First-principles data

Task: estimate the PBEsol result for Sc3In2GaN6 in P2/m.
Answer: mean electron mass 0.23 electron masses

Q: What does r2SCAN give for tetragonal MnCo2AuN in P4/mmm, #123?
A: The lowest optical phonon at the zone centre (negative if imaginary) is 138.0 cm⁻¹.

Q: What does PBEsol give for CrIr3 in Pm-3m (+3% uniaxial strain along [111], other dimensions held)?
A: The lowest optical phonon at the zone centre (negative if imaginary) is 107.4 cm⁻¹.

Task: estimate the PBEsol result for orthorhombic Zr2MgIn in Pmmm, #47.
Answer: volume 21.2 Å³ per atom

Q: What does PBEsol give for Ba2MgS2Cl2 in I4/mmm?
A: The mean electronic relative permittivity is 4.154 and the long-wavelength refractive index (mean over directions) is 2.038.

Task: estimate the PBEsol result for rhombohedral Sr2IrCu in R3m, #160.
Answer: lowest optical phonon at the zone centre (negative if imaginary) 82.76 cm⁻¹

Task: estimate the r2SCAN result for cubic Mg3Sr in Fm-3m, #225.
Answer: bulk modulus 29 GPa

Task: estimate the r2SCAN result for rhombohedral InGa4P5 in R3m, #160 (-1% uniaxial strain along [0001]).
Answer: mean transverse strain 0.198 %

Q: What does PBEsol give for cubic Ta2TiIr in Fm-3m, #225?
A: The lowest optical phonon at the zone centre (negative if imaginary) is 152.6 cm⁻¹.

Q: What does r2SCAN give for tetragonal ZrTiFe2 in P4/mmm, #123?
A: The density of states within about 0.2 eV of the Fermi level is 0.250 states/eV per atom.

Task: estimate the PBEsol result for Mg2GeO4 in Fddd.
Answer: volume 11.1 Å³ per atom
As measured, Mg2GeO4 (Fd-3m) has a volume of 10.01 Å³/atom (diffraction).

Q: What does PBEsol give for FeAuF6 in R-3 (+1.6% biaxial strain in the (10-10) plane, other dimensions held)?
A: The lowest optical phonon at the zone centre (negative if imaginary) is 57.29 cm⁻¹.

Task: estimate the DD-RSH-CAM result for trigonal KNaTiF6 in P312, #149 (+2% biaxial strain in the (10-10) plane).
Answer: calculated smallest direct gap 12.64 eV

Task: estimate the PBEsol result for rhombohedral RbNbO3 in R3m, #160.
Answer: static permittivity 26.1
Experimentally, RbNbO3 (Amm2) has a static permittivity of 76 (powder, 200 K, dielectric measurement).

Task: estimate the r2SCAN result for AlRu in P21/m (on the lattice of AlCu) (remark: doubtful: a control may not isolate what it is meant to, or may not be quite as described).
Answer: density of states within about 0.4 eV of the Fermi level 0.706 states/eV per atom, Drude plasma energy (mean over directions) 5.081 eV and resistivity times mean free path, ρλ (mean over directions) 8.560 10⁻¹⁶ Ω m²

Q: What does PBEsol give for monoclinic Y2Cu3Ga in Cm, #8?
A: The energy of formation is -0.39 eV per atom.

Q: What does SevenNet-0+D3(BJ) (machine-learned potential) give for tetragonal SrAcInO4 in I4mm, #107?
A: The lowest optical phonon at the zone centre (negative if imaginary) is 18.34 cm⁻¹.

Q: What does MS-PBEl give for tetragonal Hf3Ni2Cu in P4/mmm, #123?
A: The density of states within about 0.2 eV of the Fermi level is 0.953 states/eV per atom.

Q: What does PET-OMAD-S (machine-learned potential) give for hexagonal TaRu2 in P-6m2, #187?
A: The lowest optical phonon at the zone centre (negative if imaginary) is 30.90 cm⁻¹.

Task: estimate the r2SCAN+rVV10 result for rhombohedral GeSe in R-3m, #166 (+3.6% shear strain between [1-100] and [11-20]).
Answer: calculated band gap 0.00 eV
Measurements on unstrained GeSe (orthorhombic) find a band gap of 1.2 eV (approximate value).

Q: What does HSE06 give for monoclinic Rb4HCl2Br in P2/m, #10 (+0.5% uniaxial strain along [100])?
A: The lattice constant a is 8.172 Å, the lattice constant b is 4.694 Å, the lattice constant c is 8.137 Å, the density is 2.784 g/cm³, the mean distance to the nearest neighbour is 3.290 Å and the shortest distance from Cl to its first shell of neighbours is 3.274 Å.

Task: estimate the PET-MAD-S 1.6+D3(BJ) (machine-learned potential) result for monoclinic Zn4S2SeTe in Pm, #6 (+1.6% uniaxial strain along [100], other dimensions held).
Answer: energy relative to the unstrained cell 2.205 meV/atom and uniaxial stress, positive in tension 1.977 GPa

Q: What does r2SCAN give for rhombohedral BiScF6 in R-3, #148 (remark: doubtful)?
A: The energy of formation is -3.38 eV per atom.

Q: What does MACE-MPA-0 (machine-learned potential) give for PtAuGa in P63/mmc (remark: doubtful: the cell is unstable against strain in DFT)?
A: The elastic constant C11 is 106.5 GPa, the elastic constant C12 is 246.2 GPa, the elastic constant C13 is 101.1 GPa, the elastic constant C33 is 235.6 GPa and the elastic constant C44 is 2.63 GPa.